Within r2SCAN, VTaC (space group P21/m, monoclinic) is found to have a computed band gap of 0.0 eV. MgBiO3 (space group R-3) (-1% biaxial strain in the (10-10) plane) was studied in r2SCAN+D4, where its volume equals 13 Å³/atom. Ba2SnO4 (space group Pbam, orthorhombic) was studied in r2SCAN, where its lowest optical phonon at the zone centre (negative if imaginary) equals 66.42 cm⁻¹. Within HSE06, ZrTa3Al2 (space group Fmm2, orthorhombic) is found to have a formation energy of -0.3 eV/atom. Within r2SCAN, Ti4TaAg3Al2 (space group P4mm, tetragonal) (fixed Ti4TaRu3Al2 cell) is found to have a density of states within about 0.2 eV of the Fermi level of 0.779 states/eV per atom, a spin polarisation near the Fermi level of -0.49 % and a largest spin moment on one atom of 0.811 μB. Within HSE12s, Ni2PdIn (space group P4/mmm, tetragonal) (remark: doubtful) is found to have a volume of 15 Å³/atom. Within GW (G₀W₀@PBEsol), B2 FeSi is found to have a computed band gap of 0.0 eV. When FeSi (B20, P213) is measured, the band gap is 0.06 eV (approximate value). Ti3Ru2Ga (space group P4/mmm, tetragonal) was studied in MACE-MPA-0 (machine-learned potential), where its lowest optical phonon at the zone centre (negative if imaginary) equals 94.17 cm⁻¹. Within PBEsol, Mg2Sc2Ni (space group I4/mmm) (+2% biaxial strain in the (001) plane) is found to have a lowest optical phonon at the zone centre (negative if imaginary) of 112.3 cm⁻¹. Within r2SCAN, Lu5YO9 (space group P31m, trigonal) (remark: without LO-TO splitting) is found to have a highest zone-center phonon frequency of 592 cm-1. CsVTe3 (space group C2221, orthorhombic) was studied in PBEsol, where its bulk modulus equals 19 GPa. PtAuZn (space group I4mm, tetragonal) was studied in HISS, where its computed band gap equals 0.0 eV. La2PdCuGe2 (space group P-6m2) (+2.4% uniaxial strain along [1-100], other dimensions held) was studied in PBEsol, where its lowest optical phonon at the zone centre (negative if imaginary) equals 20.49 cm⁻¹. K4Na2PSb (space group P-6m2, hexagonal) was studied in PET-OMat-S (machine-learned potential), where its formation energy equals -0.3 eV/atom. Within GFN1-xTB (tight binding), B4P3N (space group Imm2, orthorhombic) (biaxially strained by +3% in the (010) plane, cell otherwise fixed) is found to have an energy relative to the unstrained cell of 46.76 meV/atom and a mean in-plane stress, positive in tension of 16.37 GPa. Cs2SnCl2I2 (space group I4/mmm, tetragonal) was studied in PBEsol, where its computed smallest direct gap equals 1.320 eV. When it is measured, the optical gap is 2.62 eV.